| Compound | Symmetry | System | Method | Calculated bandgap energy [eV] | experiment |
|---|---|---|---|---|---|
| Y5C3P | C2/m | - | r²SCAN | 0.00 | - |
| 2H-tungsten disulfide | P6₃/mmc, no. 194 | - | r2SCAN+rVV10 | 1.13 | band gap 1.35 eV (2H) |
| Li2InGaSe4 | I-4 | - | DD-r2SCANH with spin-orbit coupling | 3.34 | - |
| Cd₃SeS₂ | P-3m1, no. 164 | - | G0W0 with spin-orbit coupling | 0.76 | - |
| In3AsS4 | P21/m | no spin | r2SCAN+rVV10 | 0.76 | - |
| Y₆B (yttrium boride) | R-3, no. 148 | - | r²SCAN | 0.00 | - |
| RhNbO4 | P-421m | - | HSE | 2.80 | - |
| NaAgF₂ (sodium silver fluoride) | P3m1, no. 156 | - | r²SCAN | 2.07 | - |
| Ca₃YAlSb₄ (calcium yttrium aluminum antimonide) | Pnma, no. 62 | nonmagnetic calculation | r²SCAN | 0.25 | - |
| RbLi3TiS4 | P21/m | - | HSEsol | 3.49 | - |
| Ag22Cd14Zn8S9 | P-4m2 | - | HSE | 0.00 | - |
| Bi₂SbO₂S₂F | I4mm, no. 107 | - | r2SCAN+rVV10 | 0.11 | - |
| AgBiHg₄S₃ (silver bismuth mercury sulfide) | P-43m, no. 215 | - | r2SCAN+rVV10 | 0.00 | - |
| B3NO6 | C2 | - | DD-RSH-CAM | 7.84 | - |
| Tl₂TeO₆ | Pbcn, no. 60 | - | HSE | 0.85 | - |
| CrB-type YCo | - | - | r²SCAN | 0.00 | - |
| CH | P-3m1, no. 164 | - | HSE | 4.50 | - |
| K₆MnGa₃O₈(OH)₄F₂ | P1, no. 1 | - | HSE | 1.93 | - |
| Sc₂S₃ (scandium(III) sulfide) | Fddd, no. 70 | - | HSE | 1.99 | band gap 2.53 eV (powder, diffuse reflection spectroscopy) |
| Cu₂Ge₂MoTe₅ | P1, no. 1 | - | r2SCAN+rVV10 | 0.00 | - |
| LiAg₂VO₄ (lithium silver vanadium oxide) | Pmn2₁, no. 31 | - | DD-r2SCANH with spin-orbit coupling | 3.67 | - |
| γ′-vanadium(V) oxide | Pnma, no. 62 | - | HSE | 3.04 | V2O5 (Pmmn): band gap 2.2 eV |
| W4B | C2/m | - | r²SCAN | 0.00 | - |
| Y₃WN₅ (yttrium tungsten nitride) | P3₁21, no. 152 | - | r²SCAN | 1.71 | - |